DFT results

Compound & Space group & Case & Functional & Remark & Highest phonon wavenumber at q = 0 (without LO–TO splitting) [cm^-1] & measured \\
\hline
Ba2PbSnSe3S & Pm & on the lattice of Ba2CaSnSe3S & PET-MAD-S 1.6 (machine-learned potential) & without LO-TO splitting & 199 & - \\
LiNbO3-type MgTiO3 & R3c & -1% uniaxial strain along [11-20] & r²SCAN & without LO-TO splitting & 800 & unstrained MgTiO3 (R-3): highest zone-centre phonon = 714 cm⁻¹ (powder, 293 K, Raman spectroscopy) \\
TaMnRu$_2$ & P4/mmm, No. 123 & - & MACE-MPA-0 (machine-learned potential) & without LO-TO splitting & 232 & - \\
NbPt$_3$ & Pm$\bar{3}$m, No. 221 & - & CHGNet 0.3.0 (machine-learned potential) & without LO-TO splitting & 113 & - \\
InAlP$_2$ & P3m1, No. 156 & - & r²SCAN & without LO-TO splitting & 417 & - \\
CsAuCdTe2 & Cmme & - & SevenNet-0 (machine-learned potential) & without LO-TO splitting & 163 & - \\
CdO & Fm-3m & -2.4% uniaxial strain along [001], other dimensions held & r²SCAN & without LO-TO splitting & 331 & unstrained CdO (rocksalt, Fm-3m): highest zone-centre phonon = 262 cm⁻¹ (infrared measurements) \\
W$_3$Te$_4$ & P6$_3$/m, No. 176 & +3% [1$\bar{1}$00] uniaxial strain, lateral dimensions fixed & r²SCAN & without LO-TO splitting & 210 & - \\
MgAg$_2$SiTe$_4$ & I$\bar{4}$2m, No. 121 & - & r²SCAN & without LO-TO splitting & 350 & - \\
In3NAs2 & P3m1 & +1% biaxial strain in the (10-10) plane & PBEsol & without LO-TO splitting & 477 & - \\
HfIr$_2$In & I4/mmm, No. 139 & - & PET-OMAD-S (machine-learned potential) & without LO-TO splitting & 185 & - \\
Li2GeSe2Te & Imm2 & +3% biaxial strain in the (001) plane, other dimensions held & PBEsol & without LO-TO splitting & 337 & - \\
CaIn$_2$P$_2$ & R$\bar{3}$m, No. 166 & - & PBEsol & without LO-TO splitting & 278 & - \\
BeZn$_3$Se$_4$ & Pm, No. 6 & - & r²SCAN & without LO-TO splitting & 470 & - \\
Sc$_2$N & P$\bar{3}$m1, No. 164 & - & r²SCAN & without LO-TO splitting & 452 & - \\
InGaAlVAs$_4$ & Pm, No. 6 & - & r²SCAN & without LO-TO splitting & 346 & - \\
Pb$_2$Ca$_2$IBr$_7$ & Cm, No. 8 & - & r²SCAN+D3(BJ) & without LO-TO splitting & 215 & - \\
RuPtAl$_2$ & P4/mmm, No. 123 & - & HSE06 & without LO-TO splitting & 338 & - \\
MoPt2-type VPt$_2$ & - & under biaxial strain of -1.5% in the (010) plane & SG4 & without LO-TO splitting & 240 & - \\
Ga$_3$Al$_2$P$_2$Sb$_3$ & R3m, No. 160 & under biaxial strain of +1% in the (0001) plane & r²SCAN & without LO-TO splitting & 382 & - \\
AgGaCl3Br & P1 & - & HISS & without LO-TO splitting & 374 & - \\
MgTe & R3m, No. 160 & - & r²SCAN & without LO-TO splitting & 272 & - \\
ZrO2 & P42/nmc & +3% shear strain between [100] and [001] & PBEsol & without LO-TO splitting & 640 & unstrained ZrO2 (tetragonal, P42/nmc): highest zone-centre phonon = 648 cm⁻¹ (powder, Raman spectroscopy) \\
SrCuSi & P6$_3$/mmc, No. 194 & - & HISS & without LO-TO splitting & 293 & - \\